tetragonal BiI$_{2}$LaO$_{2}$ (space group P4mm, #99) was studied in r2SCAN meta-GGA, where its calculated min. direct gap equals 2.308 eV. tetragonal Al$_{5}$In$_{2}$Sb$_{7}$ (space group I$\bar{4}$m2, #119) was studied in HSE06 hybrid DFT, where its calculated min. direct gap equals 1.576 eV. trigonal BiCl$_{6}$CsPb (space group P312, #149) was studied in DFT-LDA (remark: doubtful: it relaxed to a cell whose proportions differ from the given one's by over 8%), where its calculated min. direct gap equals 3.237 eV. HfTiSSe3 (space group P3m1) (at 1.5 GPa) was studied in HSE06 hybrid DFT (remark: doubtful), where its calculated min. direct gap equals 0.728 eV. chalcopyrite P$_{2}$SnZn (space group I$\bar{4}$2d, #122) was studied in DFT-LDA, where its calculated min. direct gap equals 0.652 eV. In the lab, it shows a band gap of 1.66 eV. ZrSi5C6 (space group R3) was studied in LAK, where its calculated min. direct gap equals 2.527 eV. rhombohedral ordered ScSi$_{0.5}$Ge$_{0.5}$Se$_{3}$ (space group R3, #146) (-4.5% biaxial strain parallel to (0001)) was studied in DFT-LDA, where its calculated min. direct gap equals 0.928 eV. Within HSE06+D3(BJ), H2SO4 (space group C2/c) (at 3 GPa) is found to have a calculated min. direct gap of 9.186 eV. Within B1WC, pyroxene-type BiGaO$_{3}$ is found to have a calculated min. direct gap of 3.105 eV. Within HSE06 hybrid DFT, orthorhombic Ga$_{2}$InN$_{3}$ (space group Imm2, #44) (+2% biaxial strain parallel to (100)) is found to have a calculated min. direct gap of 1.599 eV. Within DFT-LDA, open-framework Si (Si24) (space group Cmcm) (-1.6% uniaxial strain along [010]) is found to have a calculated min. direct gap of 0.414 eV. Experimentally, unstrained Si (Cmcm) has a smallest direct gap of 1.51 eV (single crystal, optical absorption). Within evGW0@r²SCAN, CsRb2Au3P2 (space group R-3m) is found to have a calculated min. direct gap of 1.965 eV. Within HSE12s+SOC, orthorhombic O$_{3}$W (space group Pnma, #62) (remark: doubtful) is found to have a calculated min. direct gap of 1.712 eV. In the lab, O3W (P21/c) shows a smallest direct gap of 3.5 eV (direct optical gap, photoelectrochemical). Within LC-ωPBE, tetragonal perovskite HfO$_{3}$Sr (-1.5% biaxial strain parallel to (110)) is found to have a calculated min. direct gap of 11.30 eV. As measured, HfO3Sr (Pnma) has a band gap of 6.1 eV (film, spectroscopic ellipsometry). orthorhombic CuNaSe (space group Cmcm, #63) (P = 8 GPa) was studied in HSE06 hybrid DFT, where its calculated min. direct gap equals 2.898 eV. Within r²SCAN+D3(BJ), TlSiS3 (space group P-31m) (+0.5% biaxial strain in the (0001) plane) is found to have a calculated min. direct gap of 1.149 eV. Within HSE06 hybrid DFT, monoclinic HKS (space group P2$_{1}$/m, #11) is found to have a calculated min. direct gap of 4.419 eV. Within MS2, orthorhombic CsO$_{3}$Ta (space group Cmmm, #65) is found to have a calculated min. direct gap of 2.480 eV. B1 CdS (+1% biaxial strain parallel to (110)) was studied in v2-sregTM, where its calculated min. direct gap equals 1.955 eV. Measurements on unstrained CdS (P63mc) find a band gap of 2.42 eV. orthorhombic K$_{2}$Li$_{2}$Se$_{4}$Ti (space group C222, #21) ([100], [001] shear strain component = +2.25%) was studied in HSE06 hybrid DFT, where its calculated min. direct gap equals 2.704 eV. monoclinic HNaTe (space group C2, #5) was studied in HSE06 hybrid DFT, where its calculated min. direct gap equals 3.382 eV. Within DD-PBE0, Cs2SrMg2S4 (space group C2/m) (+0.8% biaxial strain in the (001) plane) is found to have a calculated min. direct gap of 4.622 eV. Within r²SCAN+rVV10, rhombohedral B$_{3}$N$_{2}$Sb (space group R32, #155) is found to have a calculated min. direct gap of 1.289 eV. Within rev-vdW-DF2, monoclinic P$_{5}$Sb (space group Cm, #8) (in the unit cell of AsP$_{5}$) (remark: doubtful: the gap is so narrow that the bands may be crossed or inverted) is found to have a calculated min. direct gap of 0.485 eV.